Simulation summary

compound  space group  theory  mean atomic volume [Å3/atom]  lab value
orthorhombic AgRbTe  #51  r2SCAN+rVV10  36.1  -
Li2Pd5Pb  P4/mmm  r2SCAN meta-GGA  14.9  -
cubic rubidium metaborate  #227  r2SCAN meta-GGA  10.7  RbBO2 (R-3c): volume 16.12 Å³/atom (293 K, diffraction)
rhombohedral BAsF6  #148  r2SCAN meta-GGA  10.3  -
trigonal La2KGeCl2  #164  r2SCAN+rVV10  29.2  -
tetragonal Ni2LaGe2  #139  r2SCAN+rVV10  17.1  -
Ca3CuZr2N4  R3m  r2SCAN+rVV10  14.9  -
Li5NBr2  Immm  r2SCAN+rVV10  16.9  -
monoclinic TlKO  #11  r2SCAN+rVV10  23.9  TlKO (C2/m): volume 23.41 Å³/atom (diffraction)
monoclinic BeRaCl4  #12  r2SCAN+rVV10  27.2  -
monoclinic Cs3BAs2  #15  r2SCAN+rVV10  39.8  -
trigonal Sr2Ba  #164  r2SCAN meta-GGA  59.7  -
orthorhombic cadmium hydroxybromide  #62  r2SCAN meta-GGA  17.4  -
hexagonal CaBa2Br6  #189  r2SCAN+rVV10  30.7  -
rhombohedral ZnCaB2  #160  r2SCAN meta-GGA  13.4  -
orthorhombic CuCsS2  #63  r2SCAN meta-GGA  33.0  -
hexagonal OsWB4  #187  r2SCAN meta-GGA  9.2  -
monoclinic GeClF  #14  r2SCAN+D4  22.4  -
rhombohedral Cd3Ba2P  #155  r2SCAN meta-GGA  35.6  -
trigonal Pt4Li5  #164  DFT (PBEsol)  13.8  -
tetragonal AgBa2LiH6  #123  HSE06 hybrid DFT  13.4  -
trigonal Mg2YLu3B4  #164  r2SCAN meta-GGA  17.3  -
rhombohedral CaCs2GeBr6  #148  r2SCAN+rVV10  35.0  -
cubic KCs2SbCl6  #225  r2SCAN+rVV10  34.2  -
SrPd3Tl2  P6mm  r2SCAN meta-GGA  22.0  -
monoclinic OsRuZr4Si4  #8  r2SCAN meta-GGA  17.0  -
cubic InAuMg  #216  r2SCAN meta-GGA  22.4  -
tetragonal HgPbF4  #123  r2SCAN meta-GGA  15.6  -
triclinic ZnP2S3  #2  r2SCAN+rVV10  21.6  -
Ca3ErGa2  Pmn21  r2SCAN meta-GGA  27.5  -
orthorhombic WTi2B4  #44  r2SCAN meta-GGA  9.5  -
tetragonal PdLi3H3  #123  DFT (PBEsol)  9.2  -